DFT results

- Ta5Al (Cmmm), +0.75% uniaxial strain along [010]: MACE-MPA-0 (machine-learned potential) volume per atom 17.7 Å³/atom
- Bi2AlS4Cl (C2/m): PET-OMAD-S (machine-learned potential) (remark: without LO-TO splitting) ω_max(Γ) 365 1/cm
- metallic silver (Fm-3m), -0.75% biaxial strain in the (110) plane: r2SCAN density 10.44 g/cc, avg. NN distance r_NN 2.881 Å, minimum distance from Ag to its nearest neighbors 2.881 Å, largest Ag–ligand distance in the first coordination shell 2.925 Å, strain perpendicular to the (110) plane 0.765 % [experiment: unstrained Ag (Fm-3m): density 10.4 g/cm³ (298 K)]
- TaNi4 (I4/m): SOGGA11 density of states within about 0.2 eV of the Fermi energy 1.390 states/eV per atom
- Nb5Mo4Fe (P4/mmm): r2SCAN volume per atom 16.3 Å³/atom
- CSe2 (P42/mnm), at 0.5 GPa: r2SCAN (remark: doubtful) hole effective mass (harmonic mean over directions) 0.837 m0
- BaSr3SeTe3 (Amm2), +1% biaxial strain in the (010) plane: HSE06 (remark: doubtful) electron effective mass 0.37 m0
- Cu2BiScSe4 (Amm2): vdW-DF-cx formation energy per atom -0.52 eV atom⁻¹
- MnPt3O8 (R-3m): BEEF-vdW photon energy at which the absorption coefficient reaches 10 μm⁻¹ 2.077 eV, 589 nm reflectivity 31.68 %, refractive index n (λ = 589 nm) 3.501, 589 nm extinction coefficient 0.490, refractive index n (λ = 193 nm) 1.677, 193 nm extinction coefficient 1.793
- MgCd3Zn2S6 (P3m1): PBEsol (remark: without LO-TO splitting) ω_max(Γ) 381 1/cm
- AsNO (Cc), on the lattice of PNO: DD-r2SCANH calculated min. direct gap 6.231 eV
- Mo3Ru3AgAl (Pmm2): WC (remark: doubtful: it includes the strain energy of another functional's geometry) formation energy per atom 0.17 eV atom⁻¹
- ScSb3Se6 (R-3m), -1% biaxial strain in the (0001) plane: rev-vdW-DF2 volume per atom 26.2 Å³/atom
- CaSb (P63/mmc), +1.5% biaxial strain in the (0001) plane: SG4 (remark: doubtful: the k-mesh, or the interpolation on it, may be too coarse) ΔE vs. the undeformed cell 3.890 meV atom⁻¹, average in-plane stress (σ_xx + σ_yy)/2 (tensile > 0) 1.338 GPa
- C5H10N10O2 (P-1): rVV10 (remark: doubtful) electron effective mass 6.36 m0
- RuFeCoGa (F-43m): r2SCAN volume per atom 12.5 Å³/atom
- Mg3Pb3Cu4In4 (Cm), Cm order with 38% unlike pairs: r2SCAN (remark: doubtful: it includes the strain energy of another functional's geometry) energy difference ΔE with respect to the C2/m arrangement having 100% dissimilar-atom pairs 12.05 meV atom⁻¹
- Y5ScSb6 (C2/m), -0.75% biaxial strain in the (001) plane: r2SCAN volume per atom 29.0 Å³/atom
- disodium acetylide (Fm-3m): r2SCAN volume per atom 15.9 Å³/atom [experiment: NaC (I41/acd): volume 18.29 Å³/atom (diffraction)]
- sodium hydroselenide (P4mm): N12 (remark: doubtful: it includes the strain energy of another functional's geometry) formation energy per atom -0.44 eV atom⁻¹ [experiment: NaHSe (II, R-3m): formation enthalpy -27.8 kcal/mol]
- cubic Ba2BiTaO6: PBEsol calculated band-gap energy 2.49 eV [experiment: Ba2BiTaO6 (R-3): band gap 3.2 eV (film, 40 nm, optical absorption)]
- RbCuCaS2 (Cmme): PET-OMAD-S (machine-learned potential) (remark: without LO-TO splitting) ω_max(Γ) 411 1/cm
- HgPb2ZnSeTe3 (Pmm2): HSE06 volume per atom 37.6 Å³/atom
- LuFeNO (P4/mmm), spins up-down-up-down: AM05 density of states within about 0.4 eV of the Fermi energy 0.693 states/eV per atom, maximum local spin moment 3.324 μB, ΔE vs. the FM-start solution 94.92 meV per Fe atom
- RuBi2 (Fm-3m): r2SCAN volume per atom 24.5 Å³/atom
- CsRbLi4As2 (Pmm2): SG4 calculated band-gap energy 0.63 eV
- CdHg2ZnTe4 (R3m): GW (G₀W₀@r2SCAN) calculated band-gap energy 0.69 eV
- sodium bismuth disulfide (P4/mmm): PBEsol energy relative to the R-3m phase 88.49 meV atom⁻¹
- BaPdO3 (P63/mmc): PBEsol (remark: without LO-TO splitting) ω_max(Γ) 594 1/cm
- NbCo2Ag (Fm-3m): r2SCAN density of states within about 0.4 eV of the Fermi energy 0.623 states/eV per atom
- CdTeMoO6 (P21212), on the lattice of CoTeMoO6: GW (G₀W₀@r2SCAN) calculated band-gap energy 4.48 eV [experiment: unstrained CdTeMoO6 (tetragonal, P-421m): band gap 3.59 eV]
- Al4GaNP4 (Imm2), -1% uniaxial strain along [001]: HSE06@PBE calculated band-gap energy 1.35 eV